DFT results

YScO3 [P3m1]; MACE-MPA-0 (machine-learned potential) (remark: doubtful: the cell is unstable against strain in DFT); elastic modulus C11: 230.0 GPa; elastic modulus C12: 131.8 GPa; elastic modulus C13: 93.52 GPa; elastic modulus C33: 160.8 GPa; elastic modulus C44: 76.29 GPa
Pb2FeTaO6 [Fm-3m], spins ferromagnetic; PBEsol; maximum local spin moment: 0.824 μ_B; vs experiment: Pb2FeTaO6 (alloy, R3m): ordered moment 3.08 μB (for Fe, 10 K, neutron powder diffraction)
GeHf5N8 [Pm]; PBE; modulus of rigidity (Hill average): 45.08 GPa; VRH-averaged elastic modulus E: 120.2 GPa; ν_VRH: 0.334; polycrystalline P-wave velocity: 4.698 km s⁻¹; polycrystalline transverse sound velocity: 2.346 km s⁻¹
double perovskite Ba2ScNbO6 [Fm-3m]; PBE; heat of formation: -3.12 eV atom⁻¹
Cd2ZnS3 [C2], biaxial ε∥ = -1%, (001) plane; PET-OMat-S+D3(BJ) (machine-learned potential); volume per atom: 22.9 A^3/atom
TaNbC [P3m1]; PET-OMat-S (machine-learned potential); elastic modulus C44: 78.74 GPa; ν_VRH: 0.300; polycrystalline P-wave velocity: 5.632 km s⁻¹; polycrystalline transverse sound velocity: 3.011 km s⁻¹; Debye temperature from elastic wave velocities: 414.1 K
Fe7Co4Ni3 [P4/mmm], under 8 GPa pressure; MEAM (force field); volume per atom: 11.2 A^3/atom
GaAlSe3 [Imma], at the lattice parameters of GaAlS3; PBE; density of states within about 0.2 eV of the Fermi energy: 0.152 states/eV per atom
Mg2TiSiO6 [R3], biaxial ε∥ = +0.8%, (10-10) plane; PET-MAD-S 1.6 (machine-learned potential); strain energy: 1.414 meV per atom; mean in-plane stress σ∥ (positive = tensile): 2.887 GPa
MnWO4 [P2/c], ferromagnetic order; PBE0; calculated electronic band gap: 2.99 eV
demicheleite-(I) (BiSI), -3% uniaxial deformation along [100]; r²SCAN+D3(BJ); calculated electronic band gap: 2.06 eV; vs experiment: unstrained BiSI (Pnma): optical gap 1.58 eV (light polarised E perpendicular to c)
Al2AsBi [P3m1]; PBE; heat of formation: -0.13 eV atom⁻¹
CoPt2NiAl4 [I4mm], +2% (001) biaxial strain, out-of-plane dimension fixed; PBEsol; magnetic moment per atom: 0.09 μB per atom
NiAs-type CrSb [P63/mmc], +3.6% biaxial strain in the (10-10) plane, other dimensions held; PBEsol; density of states within about 0.2 eV of the Fermi energy: 0.567 states/eV per atom; avg. Fermi velocity vF: 4.584 10⁵ m/s; spin polarization near the Fermi level: 34.01 %; maximum local spin moment: 2.856 μ_B; strain energy: 27.12 meV per atom; mean in-plane stress σ∥ (positive = tensile): 5.906 GPa; vs experiment: unstrained CrSb (hexagonal, P63/mmc): ordered moment 2.7 μB (for Cr, neutron diffraction)
cubic perovskite PbMoO3 [Pm-3m], under 4 GPa pressure; PET-OMAD-S (machine-learned potential); volume per atom: 12.3 A^3/atom
WNb3Se7Te [P3m1], biaxial ε∥ = -0.75%, (0001) plane; r²SCAN+D3(BJ); volume per atom: 22.1 A^3/atom
LaNiSnH2 [P63/mmc], -1.5% uniaxial deformation along [0001]; PBE; density of states within about 0.2 eV of the Fermi energy: 0.369 states/eV per atom; strain energy: 0.852 meV per atom; applied uniaxial stress (σ > 0 for tension): -1.409 GPa
In2AlAs2Sb [Imm2], +2.4% uniaxial deformation along [001]; optB88-vdW; calculated electronic band gap: 0.00 eV
ScTaO4 [Cmmm]; MACE-MPA-0 (machine-learned potential); frequency of the lowest Γ-point optical mode (negative values denote imaginary frequencies): 15.86 cm^-1
Cu7Zn [P2/m], biaxial ε∥ = +1.6%, (001) plane; PBE+D3(BJ); Fermi-level density of states: 0.290 states/eV per atom
2H-SnS2, +1% (0001) biaxial strain, out-of-plane dimension fixed; GW (G0W0 from PBE); calculated lowest direct bandgap: 2.340 eV; vs experiment: unstrained SnS2 (P-3m1): smallest direct gap 2.88 eV (optical measurement)
Ta4Nb3C7 [R-3m], biaxial ε∥ = -3%, (0001) plane; PET-MAD-S 1.6 (machine-learned potential); volume per atom: 10.8 A^3/atom
α-TiO [C2/m], +2% biaxial strain in the (001) plane; r2SCAN; density of states within about 0.2 eV of the Fermi energy: 0.298 states/eV per atom; strain energy: 11.04 meV per atom; mean in-plane stress σ∥ (positive = tensile): 7.952 GPa
Ga3PAs2 [P3m1], -1.5% biaxial strain in the (0001) plane; HSE06@PBE; calculated electronic band gap: 1.42 eV
wurtzite AlAs [P63mc], biaxial ε∥ = +1.2%, (10-10) plane; PBEsol (remark: without LO-TO splitting); highest Γ-point phonon frequency: 351 cm^-1; vs experiment: unstrained AlAs (zinc blende, F-43m): highest zone-centre phonon 363 cm⁻¹ (Raman)
Zr2MoRh3 [R-3m], biaxial ε∥ = -3%, (0001) plane; PBE; density of states within about 0.2 eV of the Fermi energy: 0.816 states/eV per atom; strain energy: 34.03 meV per atom; mean in-plane stress σ∥ (positive = tensile): -11.26 GPa
BiSbO3 [R-3]; MS2; hole effective mass (harmonic mean over directions): 1.290 m0
MgZnSnSe4 [I-4]; PET-OMAD-S+D3(BJ) (machine-learned potential); volume per atom: 24.9 A^3/atom
ordered CdS0.1Se0.9 [Cm], sheared by +4.5% between the [010] and [100] axes; SevenNet-0 (machine-learned potential); strain energy: 2.791 meV per atom; shearing stress: 0.667 GPa
YInN2 [P21/m]; PET-OMAD-S (machine-learned potential); volume per atom: 13.5 A^3/atom
LiAgPbN2 [P-4m2]; PBE; volume per atom: 15.6 A^3/atom
KBiO2 [R-3m]; r2SCAN; heat of formation: -1.37 eV atom⁻¹